NaPr2RuO6 (P21/c): theory against experiment

### Volume
| source | value | notes |
|---|---|---|
| lab | 12.89 Å³/atom | diffraction |
| r2SCAN+rVV10 | 12.91 Å³/atom | calculated |
| r2SCAN | 13.06 Å³/atom | calculated |